First-principles data

PBEsol run on Ti3Al in P63/mmc finished: cell volume per atom = 16.1 Å³ per atom; vs lab value: volume 16.72 Å³/atom (300 K, diffraction)
PBEsol run on Mg2 S4 Si1 in Fd-3m, cubic finished: cell volume per atom = 18.5 Å³ per atom
AM05 run on Zr2RuB in P63/mmc finished: cell volume per atom = 15.9 Å³ per atom
r2SCAN run on hcp Hf in P63/mmc, hexagonal finished: cell volume per atom = 22.4 Å³ per atom; vs lab value: volume 22.38 Å³/atom (diffraction)
PBEsol run on β-tin Si in I41/amd, tetragonal finished: cell volume per atom = 15.0 Å³ per atom; vs lab value: Si (Fd-3m): volume 20.02 Å³/atom (298 K, diffraction)
PET-OMAD-S (machine-learned potential) run on chalcopyrite CuAlTe2 finished: cell volume per atom = 27.0 Å³ per atom
PBE run on ordered CdTe0.25Se0.75 in P-43m, cubic finished: cell volume per atom = 31.4 Å³ per atom
PET-OMat-S (machine-learned potential) run on Al1 B1 P2 in P3m1, trigonal, -3% uniaxial strain along [1-100] finished: cell volume per atom = 15.8 Å³ per atom
r2SCAN run on rock-salt ScP in Fm-3m finished: cell volume per atom = 18.8 Å³ per atom; vs lab value: volume 18.74 Å³/atom (diffraction)
EAM (force field) run on Mo1 Ta3 in P4/mmm, tetragonal finished: cell volume per atom = 17.3 Å³ per atom
PBEsol run on alpha-GeTe in R3m, +0.75% biaxial strain in the (0001) plane finished: cell volume per atom = 26.4 Å³ per atom; vs lab value: unstrained GeTe (Fm-3m): volume 26.81 Å³/atom (diffraction)
PBE run on Se1 Zn1, at 1.5 GPa finished: cell volume per atom = 23.0 Å³ per atom; vs lab value: Se1 Zn1 (F-43m) at ambient pressure: volume 22.76 Å³/atom (diffraction)